DFT results

According to MACE-MPA-0 (machine-learned potential), LaCu3S3 (R-3) has a volume of 19.1 Å³ per atom.

At the r2SCAN meta-GGA level, LaRu2Cd2B (P4/mmm) shows a volume of 18.4 Å³ per atom.

According to DFT-LDA, TlLaMoO5 (P4/nmm) (at 3 GPa) has a calculated smallest direct gap of 3.061 eV.

According to r2SCAN meta-GGA, Re3Fe3Pt2 (Amm2) has a net magnetic moment of 0.85 μB per atom.

Experiment gives NaNiO2 (C2/m) an ordered moment of 1 μB (monoclinic Jahn-Teller distorted layered structure, powder, for Ni, neutron diffraction). According to r2SCAN meta-GGA, O'3-NaNiO2 (C2/m) has a largest spin moment on one atom of 0.847 μB.

According to PBE+D3(BJ), Mo4S5Se3 (P3m1) (-2.4% biaxial strain in the (0001) plane) has a lattice constant a of 3.119 Å, a lattice constant c of 24.86 Å, a density of 6.192 g/cm³, a mean distance to the nearest neighbour of 2.418 Å, a shortest distance from Se to its first shell of neighbours of 2.508 Å and a longest distance from Se to its first shell of neighbours of 2.509 Å.

At the DFT (PBEsol) level, YInAlGaO6 (R3) (-0.5% biaxial strain in the (0001) plane) shows a hole mass (harmonic mean over directions) of 2.307 m_e, an energy relative to the unstrained cell of 0.720 meV/atom and a mean in-plane stress, positive in tension of -2.137 GPa.

At the PET-OMat-S (machine-learned potential) level, CoNiSi4 (P4/mmm) (-2% uniaxial strain along [001]) (remark: without LO-TO splitting) shows a highest zone-center phonon frequency of 404 cm⁻¹.

According to PBE+D4, KZnP (P63/mmc) (remark: without LO-TO splitting) has a highest zone-center phonon frequency of 342 cm⁻¹.

According to HSE06@PBE, ordered AlAs0.5Sb0.5 (C222) (-1.5% uniaxial strain along [100]) has a calculated band gap of 1.70 eV.

According to DFT (PBE), ZrSnSe4 (Imma) (+2% biaxial strain in the (100) plane) has a density of states within about 0.4 eV of the Fermi level of 0.303 states/eV per atom, an energy relative to the unstrained cell of 3.762 meV/atom and a mean in-plane stress, positive in tension of 1.034 GPa.

According to DFT (PBE), Cd3SSeTe (Imm2) has a longest distance from Te to its first shell of neighbours of 2.826 Å.

According to DFT (PBE), CsFeS2 (Immm) has a longest distance from Fe to its first shell of neighbours of 2.224 Å.

At the GW (G0W0@LDA) level, 2H-WTe2 shows a calculated smallest direct gap of 1.369 eV.

At the DFT (PBE) level, Ba2Bi2O5 (P21/c) (-2.4% biaxial strain in the (001) plane) shows a volume of 19.2 Å³ per atom.

At the SevenNet-0 (machine-learned potential) level, ScCu2InO4 (P2/m) (-4.5% uniaxial strain along [100], other dimensions held) shows an energy relative to the unstrained cell of 15.27 meV/atom and a uniaxial stress, positive in tension of -8.105 GPa.